Calculated properties

Calculations on the point defect Ag_Pd in PdPb₂ [No. 140] (1 of 8 replaced) with DFT-r2SCAN (remark: doubtful: it includes the strain energy of another functional's geometry) yield a substitution energy of 0.66 eV. With DFT-r2SCAN, we obtain for a neutral Te vacancy (site 1 of 6) in a sheet of Bi3SbTe6 (20-atom cell) an ionization potential of 5.07 eV. Calculations on the point defect Si_Os× (13-fold site) in OsSi [No. 146] (in-plane strain: +1% biaxial, plane: (111), cell size: 32 atoms, μ_Si at the Si-rich limit) with MACE-MPA-0 (machine-learned potential) yield a defect formation energy of 0.71 eV. Calculations on ZnSiH₆ [No. 74] with DFT-PBE yield a lattice constant a of 6.364 Å, a lattice constant b of 6.426 Å and a lattice constant c of 9.340 Å. With optB86b-vdW, we obtain for the (11-20) surface of hexagonal La2O2S [P-3m1] (6.1 Å film) (remark: doubtful: it includes the strain energy of another functional's geometry) a surface energy of 1.15 J/m². With DFT-PBEsol, we obtain for Si₄GeC [No. 6] a mean distance from C to its nearest neighbour of 1.540 Å and a mean distance from Ge to its nearest neighbour of 2.044 Å. With HSE06@PBE, we obtain for ordered AlP₀.₆As₀.₄ [No. 160] a calculated widest gap near the Fermi level of 2.043 eV and a calculated gap between filled and empty levels of 2.043 eV. Calculations on a (110)-oriented SrAg₂ surface [No. 74] (d_slab = 8.2 Å) with DFT-PBE yield a mean distance to the nearest neighbour of 2.960 Å, a distance between the film's outermost nuclei of 7.437 Å and a shortest distance between two atoms of 2.791 Å. With DFT-r2SCAN, we obtain for Mg2SnS3 [Immm] a bulk modulus of 69 GPa. With WC, we obtain for a (110)-oriented MoGeSi surface [No. 107] (d_slab = 4.6 Å) a calculated band gap of 0.00 eV. Calculations on a (100)-oriented film of NaZnSb (ca. 11 Å thick, outermost sodium exchanged for indium) with WC yield a density of states within about 0.2 eV of the Fermi level of 0.221 states/eV per atom. With PBE+D3(BJ), we obtain for a (110)-oriented alpha-CuInSe₂ surface (d_slab = 4.2 Å) an ionization potential of 5.21 eV. Measurements on CuInSe2 (I-42d) find an ionisation energy of 5.65 eV (single crystal, (011) face, photoelectron spectroscopy). With DFT (LDA), we obtain for a (100)-oriented CrCS surface [No. 31] (d_slab = 5.8 Å) (remark: doubtful: the cells may differ in a second way, such as a distortion that only some of them made, so their differences needn't come from the stated change) a density of states within about 0.2 eV of the Fermi level of 0.383 states/eV per atom, a spin polarisation near the Fermi level of 31.83 % and a largest spin moment on one atom of 1.540 μB. With DFT-r2SCAN, we obtain for a (11-20)-oriented CuCrSe₂ surface [No. 160] (d_slab = 3.7 Å) (remark: doubtful: it includes the strain energy of another functional's geometry) a surface energy of 0.48 J/m². With DFT-PBEsol, we obtain for a (010)-oriented Pb₆S₅Se surface [No. 12] (d_slab = 18.9 Å) a surface energy of 0.47 J/m². With DFT-PBEsol, we obtain for a (11-20)-oriented SrFCl surface [No. 194] (d_slab = 8.2 Å) a mean distance to the nearest neighbour of 2.537 Å, a distance between the film's outermost nuclei of 6.490 Å and a shortest distance between two atoms of 2.253 Å. Calculations on Na₂LiF₃ [No. 164] with TPSS yield a calculated widest gap near the Fermi level of 6.847 eV and a calculated gap between filled and empty levels of 6.847 eV. With DFT-PBEsol, we obtain for the (100) surface of TaWGe4 [Cmmm] (9.4 Å film) a surface energy of 2.01 J/m². With PET-OMat-S+D3(BJ) (machine-learned potential), we obtain for a (11-20)-oriented Rb₂PdC₂ surface [No. 164] (d_slab = 10.7 Å) a surface energy of 0.40 J/m². Calculations on a (110)-oriented CoAg₂Cu surface [No. 99] (d_slab = 3.8 Å) with DFT-PBEsol yield a surface energy of 1.41 J/m². With DFT (LDA), we obtain for the (11-20) surface of PbSnTe2 [R-3m] (8.9 Å film) an ionization potential of 4.73 eV. Calculations on Ti₃SnS₈ [No. 164] with PET-OMAD-S (machine-learned potential) (remark: doubtful: it includes the strain energy of another functional's geometry) yield an energy of formation of -1.08 eV per atom. Calculations on a neutral Si vacancy (site 3 of 11) in GeSi11 [P3m1] (48-atom cell, Si-rich) with DFT-PBEsol (remark: doubtful) yield a defect formation energy of 3.12 eV. Calculations on the (110) surface of rock-salt PbTe [Fm-3m] (9.3 Å film) with HSE06@PBE yield a calculated band gap of 1.41 eV. Measurements on bulk PbTe (rock salt, Fm-3m) find a band gap of 0.19 eV (4 K, earlier experiment). Calculations on the point defect Li_Mg× in orthorhombic LiMgN (24-atom simulation cell) with DFT-PBEsol (remark: doubtful: the moment doesn't fit the electron count, so bands are partly filled on this k-mesh) yield a calculated widest gap near the Fermi level of 2.361 eV and a calculated gap between filled and empty levels of 0.000 eV. In experiments on undoped LiMgN (alloy, Fm-3m), the band gap is 3.2 eV (photoacoustic spectroscopy). Calculations on the (100) surface of LiBiSeTe [Pmn21] (4.5 Å film) with SCAN (remark: doubtful: it includes the strain energy of another functional's geometry) yield a surface energy of 0.17 J/m². Calculations on a (110)-oriented rock salt HfC surface (d_slab = 4.9 Å) with DFT (LDA) yield a work function of 3.95 eV. As measured, HfC (Fm-3m) has a work function of 4.63 eV. Calculations on a (10-10)-oriented wurtzite InAs surface (d_slab = 15.1 Å) with RPBE yield an electron affinity of 4.41 eV. Experiment gives InAs (phase not stated) an electron affinity of 4.9 eV (vacuum-cleaved surface). With DFT-PBE, we obtain for a neutral In-on-Cu antisite (site 1 of 2) in Cu2InGaS4 [I-4] (32-atom cell, from the pure elements) a defect formation energy of 2.14 eV. With r2SCAN+D3(BJ)-ATM, we obtain for a (110)-oriented chalcopyrite CuAlSe₂ surface [No. 122] (d_slab = 6.0 Å) an ionization potential of 5.68 eV. With DFT-PBEsol, we obtain for RhCuAg2 [Cmmm] a bulk modulus of 165 GPa. With DFT (LDA), we obtain for CuAl₃ [No. 166] a density of states within about 0.2 eV of the Fermi level of 0.358 states/eV per atom.